Benchmark for C6H7BrClN (P-1)

Volume: calculated: r2SCAN+rVV10 11.32 Å³/atom | measured: 11.65 Å³/atom (153 K, diffraction); 12.32 Å³/atom (293 K, diffraction)